Simulation summary

A two-dimensional crystal of ZnAl2S4 was studied in SevenNet-l3i5 (machine-learned potential), where its average in-plane Young's modulus Y2D equals 97.19 N/m.

PdAuSn8 (C222) (+1.6% biaxial strain in the (010) plane, other dimensions held) was studied in rSCAN, where its DOS within ~0.2 eV of EF equals 0.375 states/eV per atom and its average in-plane stress (tensile positive) equals 2.004 GPa.

CaCH2Se3Cl (C2/m) was studied in SevenNet-0 (machine-learned potential), where its atomic volume equals 21 Å³ per atom.

TaNiAl2 (I4/mmm) (at 6 GPa) was studied in DFT (PBE), where its DOS within ~0.2 eV of EF equals 0.761 states/eV per atom and its mean Fermi velocity ⟨vF⟩ equals 2.805 10⁵ m/s.

Within DFT (PBEsol), SbAlPAs (Cc) is found to have a mean distance between the antimony site and the 4 closest atoms of 2.718 angstrom.

Within DFT (PBEsol), layered perovskite Sr2TiO4 (remark: without LO-TO splitting) is found to have a highest phonon wavenumber at q = 0 (without LO–TO splitting) of 557 cm^-1. In experiments on it, the highest zone-centre phonon is 578 cm⁻¹ (powder, Raman).

Within DFT (PBE), CdSnSeTe (R3m) is found to have a mean Fermi velocity ⟨vF⟩ of 4.545 10⁵ m/s.

ordered Mg0.5Zn0.5O (P3m1) (P3m1 order with 50% unlike pairs) was studied in vdW-DF-C09 (remark: doubtful: it includes the strain energy of another functional's geometry), where its ΔE relative to the P3m1 ordered structure (33% unlike pairs) equals -2.671 meV/atom.